Computed values

Formula  Symmetry  experiment  Theory  Mean atomic volume [Å³/atom]
bismuth titanium oxide Bi$_2$Ti$_4$O$_{11}$  C2/m  volume = 12.24 Å³/atom (diffraction)  r2SCAN  12.2
FeO$_4$P  I$\bar{4}$3d  FeO4P (P3121): volume = 13.94 Å³/atom (diffraction)  r²SCAN+U  16.5
tin osmium sulfide SnOsS  P2$_1$/c  -  r²SCAN+rVV10  18.2
AsCr$_2$Ge  P2$_1$  -  PBE  13.7
orthorhombic Ca$_2$Ge  -  Ca2Ge (P63mc): volume = 31.39 Å³/atom (diffraction)  r2SCAN  27.8
YNiSn intermetallic  P$\bar{6}$2m  YNiSn (Pnma): volume = 20.23 Å³/atom (diffraction)  r2SCAN  19.8
titanium vanadium boride TiV$_2$B$_6$  R$\bar{3}$m  -  PBE  8.1
lithium titanium rhenium oxide LiTiReO$_6$  P312  -  r2SCAN  11.2
antiperovskite AlCLa$_3$  -  -  PBE  28.2
AlB$_3$O$_6$  P2$_1$  -  r²SCAN+rVV10  8.5
Na$_2$PtPb$_4$ intermetallic  P4/mmm  -  r2SCAN  27.0
copper vanadium oxide Cu$_3$VO$_4$  I$\bar{4}$2m  -  PBE  11.9
MgCu intermetallic  Pm$\bar{3}$m  -  r2SCAN  15.2
RbCu2Cl3  Cmcm  -  HSE06  26.3
FeO  C2/c  FeO (R-3m): volume = 10.07 Å³/atom (8 K, diffraction)  r²SCAN+U  10.3
lithium manganese fluoride LiMnF$_4$  P2$_1$/c  -  PBE  11.9